Simulation summary

LaScBi2Al4O12 (#111) by PBEsol -> volume 10 Å³ per atom
MgZn3Te4 (P-43m) by RPBE -> volume 32 Å³ per atom
ordered Al$_{0.5}$In$_{0.25}$Ga$_{0.25}$P (Pm) by PET-MAD-S 1.6 (machine-learned potential) -> volume 22 Å³ per atom
MnP-type MoAs (Pnma) by PET-MAD-S 1.6 (machine-learned potential) -> volume 16 Å³ per atom
CdBiGaS4 (C2) by PBEsol -> volume 25 Å³ per atom
SiO$_{2}$ (Pna2$_{1}$) by non-SCC DFTB (tight binding) -> volume 14 Å³ per atom [experimental value: SiO2 (P3121): volume 12.58 Å³/atom (diffraction)]
wurtzite InAs by PBEsol -> volume 28 Å³ per atom [experimental value: InAs (F-43m): volume 27.79 Å³/atom (diffraction)]
Ag$_{3}$Pb$_{3}$AuBi (Pmm2) by r2SCAN -> volume 25 Å³ per atom
ordered Cd$_{0.2}$Hg$_{0.2}$Zn$_{0.6}$S (R3m) by Stillinger-Weber (force field) -> volume 22 Å³ per atom
TiWCo$_{4}$ (P$\bar{6}$m2) by EAM (force field) -> volume 13 Å³ per atom
cubic BaPbO$_{3}$ (Pm$\bar{3}$m) by MACE-MPA-0 (machine-learned potential) -> volume 16 Å³ per atom [experimental value: BaPbO3 (C2/m): volume 15.47 Å³/atom (diffraction)]
Ta$_{4}$Nb$_{2}$N$_{3}$ (Cm) by PBEsol -> volume 13 Å³ per atom
GaPO$_{4}$ (I$\bar{4}$) by MACE-MPA-0 (machine-learned potential) -> volume 16 Å³ per atom [experimental value: GaPO4 (P3121): volume 12.60 Å³/atom (173 K, diffraction)]
ordered HgSe$_{0.5}$S$_{0.5}$ (P$\bar{4}$m2) by Stillinger-Weber (force field) -> volume 27 Å³ per atom
NaCl-type CaTe by LDA -> volume 30 Å³ per atom [experimental value: volume 31.93 Å³/atom (diffraction)]
InGa$_{2}$Al$_{3}$As$_{5}$P (Cm) by GFN1-xTB (tight binding) -> volume 23 Å³ per atom
ZrTe$_{5}$ (Cmcm) by MACE-MPA-0+D3(BJ) (machine-learned potential) -> volume 33 Å³ per atom
ZrSnSe4 (P2/m) by PBE+D3(BJ) -> volume 25 Å³ per atom
Na$_{4}$Cl$_{3}$F (Pm$\bar{3}$m) by PBE -> volume 21 Å³ per atom
InGa$_{2}$PAs$_{2}$ (Imm2) by PBEsol -> volume 24 Å³ per atom
GeLu$_{2}$TiO$_{6}$ (R3) by MACE-MPA-0 (machine-learned potential) -> volume 13 Å³ per atom
ordered W$_{0.5}$Mo$_{0.5}$Si$_{2}$ (Cmmm) by PBEsol -> volume 13 Å³ per atom
YSc$_{2}$N$_{3}$ (I4/mmm) by SevenNet-l3i5 (machine-learned potential) -> volume 13 Å³ per atom
TlGaTeSe (Ima2) by SevenNet-l3i5 (machine-learned potential) -> volume 30 Å³ per atom